Benchmark for C5H4O3N2 (Cmc21)

Volume
- calculated, r2SCAN+rVV10: 9.02 Å³/atom
- lab: 9.65 Å³/atom (298 K, diffraction)